crystal & space group & theory & result & observed \\
\hline
triclinic FeCl$_{3}$ & P-1 & r²SCAN+rVV10 & ρ$_{calc}$ 2.98 g/cc; energy relative to the most stable decomposition products 46 meV per atom; crystal binding energy relative to isolated atoms 3.32 eV/atom & FeCl3 (R-3): cohesive energy 1180.8 kJ/mol, or 3.0595 eV per atom (298.15 K, atomisation enthalpy at 298 K); FeCl3 (molysite, R-3): density 2.904 g/cm³ \\
DyScS3 & R32 & r²SCAN+rVV10 & formation enthalpy -2.28 eV/atom & - \\
trigonal TlLu(SO$_{4}$)$_{2}$ & P-3m1 & DFT-r2SCAN & ρ$_{calc}$ 4.72 g/cc; energy relative to the most stable decomposition products 8 meV per atom; crystal binding energy relative to isolated atoms 4.95 eV/atom & - \\
Cu2CdSiSe4 & Pmn21 & DFT-HSE06 & theoretical bandgap energy 1.57 eV & - \\
Li2CuO2 & Immm & HSE06+D3 & maximum local magnetic moment 0.71 μ_B; μ_0M_s 0.00 T; min(E$_{non}$-FM) − E$_{FM}$ -2 meV per magnetic atom & ordered moment 0.963 μB (orthorhombic Immm, single crystal, for Cu, 2 K, single-crystal neutron diffraction), saturation moment per atom 0.198 μB (single crystal, in a saturating field, 1.45 K, pulsed-field magnetization to 60 T) \\
tetragonal BiTaO$_{4}$ & I4$_{1}$/a & HSE06+D3 & atomic volume 13.0 Å^3/atom & BiTaO4 (Pnna): volume 13.72 Å³/atom (diffraction) \\
trigonal GeO$_{2}$ & P-31m & rev-vdW-DF2 & theoretical minimum vertical gap of the isolated monolayer minus its band gap 0.00 eV; ionisation energy of a free-standing layer 8.84 eV; vacuum potential step across an isolated monolayer 0.00 eV; theoretical bandgap difference ΔE$_{g}$ (isolated layer minus bulk crystal) 0.35 eV; isolated-layer net areal moment density m/A 0 μB per nm² & - \\
tetragonal AgO & P4$_{2}$/mmc & isotropic Eliashberg theory in PBEsol & superconducting critical temperature T$_{c}$ from the isotropic Eliashberg equations 6.1 K & - \\
monoclinic CoCl$_{2}$·2H$_{2}$O & C2/m & r²SCAN+U+rVV10 & ρ$_{calc}$ 2.59 g/cc; energy relative to the most stable decomposition products -6 meV per atom & density 2.477 g/cm³ (298 K) \\
tetragonal V$_{2}$ReO$_{6}$ & P4$_{2}$/mnm & DFT-r2SCAN & theoretical bandgap energy 0.00 eV & - \\
monoclinic LiO$_{3}$ & Cm & DFT-r2SCAN & formation enthalpy -0.63 eV/atom & - \\
tetragonal SrGeO$_{4}$H$_{2}$ & I-42d & DFT-r2SCAN & magnetic moment per atom 0.00 μB/atom & - \\